Simulation summary

Q: What does PBE+D3 give for a freestanding sheet of Al₃GaTe₂SeS (remark: doubtful: it includes the strain energy of another functional's geometry)?
A: The formation enthalpy is -0.50 eV per atom.

Task: estimate the DFT-r2SCAN result for the (112̄0) facet of Nb₄C₂PS (P6̄m2, hexagonal) (6.6 Å film).
Answer: N(E) within ~0.2 eV of E_F 0.648 states/eV per atom

Q: What does rSCAN give for the (0001) facet of WMo₃ (R3̄m, rhombohedral) (4.5 Å film)?
A: The theoretical band gap E_g is 0.00 eV.

Q: What does PBE0@PBE give for a freestanding sheet of HfS₃ (P2₁/m, monoclinic) (1 layer)?
A: The theoretical band gap E_g is 2.72 eV.
When bulk HfS3 (monoclinic P2_1/m, P21/m) is measured, the band gap is 2.45 eV (single crystal, UV-VIS absorption).

Task: estimate the PBEsol+D3 result for the (112̄0) facet of GaAl₄P₅ (R3m, rhombohedral) (7.7 Å film).
Answer: VBM depth below vacuum 5.52 eV

Task: estimate the vdW-DF-C09 result for the (0001) facet of beta-Si₃N₄ (5.8 Å film).
Answer: VBM depth below vacuum 6.19 eV

Q: What does DFT-HSE06 give for BiSb₃Se₆ (Cm, monoclinic) (remark: doubtful: the step to a band edge, which was taken from another method's bands, may not hold here)?
A: The theoretical band gap E_g is 0.00 eV.

Q: What does RPBE give for MnIrGe₂ (P6/mmm, hexagonal)?
A: The N(E) within ~0.4 eV of E_F is 0.488 states/eV per atom, the spin polarization near the Fermi level is -16.08 % and the maximum site-projected spin moment is 1.948 μ_B.